GW (G0W0@PBE) predicts that 1T-S₂Sn (under biaxial strain of -2.4% in the (0001) plane, other dimensions fixed) has a theoretical minimum direct band gap of 2.739 eV. In experiments on unstrained S2Sn (P-3m1), the smallest direct gap is 2.88 eV (optical measurement).
r2SCAN+D4 gives orthorhombic BiInS₂Te in Imm2 (pressure: 1 GPa) a theoretical minimum direct band gap of 1.084 eV.
GGA-PBEsol predicts that orthorhombic MnO₂ in Pnnm (uniaxial strain ∥ [001]: +3%, transverse dimensions constant) has an average DOS within approximately ±0.2 eV of the Fermi level of 0.211 states/eV per atom, a maximum spin magnetic moment on a single atom of 2.502 μB, a strain-induced change in total energy of 10.52 meV/atom and an applied uniaxial stress (σ > 0 for tension) of 12.93 GPa. Measurements on unstrained MnO2 (rutile, P42/mnm) find an ordered moment of 2.34 μB (for Mn, neutron scattering).
GFN1-xTB (tight binding) predicts that orthorhombic Si₁₁Sn in C222 (biaxially strained by -0.75% in the (001) plane) has an average volume per atom of 17 Å^3/atom.